{"compound": "normal spinel magnesium orthostannate", "space_group": "#227", "system": "under an applied pressure of 2.5 GPa", "method": "rigid-ion Morse (force field)", "volume [Å³/atom]": 11}
{"compound": "NbMo", "space_group": "#221", "method": "DFT (PBEsol)", "volume [Å³/atom]": 16}
{"compound": "BiRhO2S", "space_group": "P4mm", "method": "MACE-MPA-0 (machine-learned potential)", "volume [Å³/atom]": 16}
{"compound": "ZnV2O6 (zinc metavanadate)", "space_group": "#5", "system": "+2.4% equibiaxial strain in (001)", "method": "DFT (PBE)", "remark": "doubtful: this method may have relaxed the cell to another structure than the given one", "volume [Å³/atom]": 15}
{"compound": "Hf3CN2", "space_group": "#164", "system": "uniaxial strain ε = -2% along [0001]", "method": "PET-OMat-S (machine-learned potential)", "volume [Å³/atom]": 12}
{"compound": "vacancy-ordered double perovskite cesium hexaiodotellurate(IV)", "system": "uniaxial strain ε = +2% along [111]", "method": "MACE-MPA-0+D3(BJ) (machine-learned potential)", "volume [Å³/atom]": 46}
{"compound": "TiVO4", "space_group": "#14", "system": "-0.5% equibiaxial strain in (001)", "method": "r2SCAN meta-GGA", "volume [Å³/atom]": 10}
{"compound": "thiospinel nickel cobalt sulphide", "method": "DFT (PBE)", "volume [Å³/atom]": 15}
{"compound": "Ni3Sb", "space_group": "#166", "method": "PET-OMat-S (machine-learned potential)", "volume [Å³/atom]": 15, "measured": "Ni3Sb (Pmmn): volume = 13.02 Å³/atom (diffraction)"}
{"compound": "In3GaP4", "space_group": "Cm", "system": "-1% uniaxial strain along [001]", "method": "DFT (PBEsol)", "volume [Å³/atom]": 24}
{"compound": "HfV2TiSi4", "space_group": "R3m", "method": "r2SCAN meta-GGA", "volume [Å³/atom]": 15}
{"compound": "SnS2 (stannic sulfide)", "space_group": "#122", "method": "r2SCAN meta-GGA", "volume [Å³/atom]": 29}
{"compound": "Ti2CO2", "space_group": "#119", "method": "SevenNet-0+D3(BJ) (machine-learned potential)", "remark": "doubtful: it relaxed to a cell whose proportions differ from the given one's by over 8%", "volume [Å³/atom]": 11}
{"compound": "CrCoI4", "space_group": "#65", "system": "under an applied pressure of 2 GPa", "method": "PET-OMat-S (machine-learned potential)", "volume [Å³/atom]": 29}
{"compound": "Ir2Co3AgAl6", "space_group": "#164", "method": "DFT (PBE)", "volume [Å³/atom]": 13}
{"compound": "cubic hafnium(IV) oxide", "space_group": "#225", "method": "r2SCAN meta-GGA", "volume [Å³/atom]": 11, "measured": "volume = 11.15 Å³/atom (diffraction)"}